With PBE, we obtain for monoclinic PtNiGeSi in P2₁/m (+1% uniaxial strain parallel to [100]) a mean atomic volume of 15 Å3/atom.
Calculations on rhombohedral ScGaO₃ in R32 with MACE-MPA-0 (machine-learned potential) yield a mean atomic volume of 11 Å3/atom.
With RPBE, we obtain for fluorite-type magnesium fluoride in Fm3̄m a mean atomic volume of 11 Å3/atom. Experimentally, MgF2 (P42/mnm) has a volume of 10.73 Å³/atom (diffraction).
Calculations on tetragonal CdSn₃Zn₂O₆ in P4mm with r²SCAN+rVV10 yield a mean atomic volume of 17 Å3/atom.
With MACE-MPA-0 (machine-learned potential), we obtain for rhombohedral ordered MgSn₀.₅Si₀.₅O₃ in R3 (+3% uniaxial strain parallel to [0001]) a mean atomic volume of 11 Å3/atom.
Calculations on CaSnNP in R3m with PBE yield a mean atomic volume of 18 Å3/atom.
With PBE, we obtain for wurtzite GaP in P63mc a mean atomic volume of 21 Å3/atom. In the lab, GaP (F-43m) shows a volume of 20.24 Å³/atom (diffraction).
Calculations on InGaNSb in Pmc21 with PET-OMAD-S (machine-learned potential) yield a mean atomic volume of 21 Å3/atom.